Formula & Symmetry & System & Method & Remark & Result & measured \\
\hline
HfZrTi2O8 & P-4m2, no. 115 & - & SevenNet-0 (machine-learned potential) & - & formation energy -3.1 eV/atom & - \\
goethite (HFeO2) & - & NSP calculation & GGA-PBEsol & doubtful: it includes the strain energy of another functional's geometry & energy relative to the ferromagnetic start -194.6 meV per Fe atom & - \\
HfSSe & P3m1, no. 156 & +1% biaxial strain parallel to (0001) & PET-OMAD-S+D3(BJ) (machine-learned potential) & - & energy relative to the unstrained cell 1.893 meV/atom; mean in-plane stress, positive in tension 1.392 GPa & - \\
Mn2STe & Pm & +0.75% uniaxial strain along [100] & HSE & - & magnetic moment 0.0 μB/atom & - \\
InGa2AlP4 & Pm, no. 6 & - & HSE06@PBE & - & calculated smallest direct gap 2.039 eV & - \\
Si5C7 & Amm2 & at 1.5 GPa & rev-vdW-DF2 & - & lattice constant a 6.528 Å; lattice constant b 2.826 Å; lattice constant c 16.36 Å; density 2.470 g/cm³; mean distance to the nearest neighbour 1.667 Å; shortest distance from C to its first shell of neighbours 1.437 Å & - \\
K6MnSe4 & P6_3mc, no. 186 & NSP calculation & GGA-PBEsol & - & volume 31 Å³/atom & K6MnSe4 (P63mc): volume 32.69 Å³/atom (diffraction) \\
arsenic(III) selenide & C2/m, no. 12 & - & LDA & - & volume 22 Å³/atom & volume 23.13 Å³/atom (diffraction) \\
tungsten diarsenide & I4/mmm, no. 139 & - & PET-OMat-S (machine-learned potential) & doubtful: it includes the strain energy of another functional's geometry & formation energy 0.3 eV/atom & - \\
Li2BaGa2 & I4/mmm, no. 139 & - & PET-OMAD-S (machine-learned potential) & - & formation energy -0.3 eV/atom & - \\
Hf2PtNiGe2 & P-4m2 & +1% biaxial strain in the (001) plane & GGA-PBE & - & lowest optical phonon at the zone centre (negative if imaginary) 102.6 cm⁻¹ & - \\
ZrSnTe4 & P-3m1, no. 164 & - & r2SCAN+D3(BJ) & without LO-TO splitting & highest zone-center phonon 212 cm-1 & - \\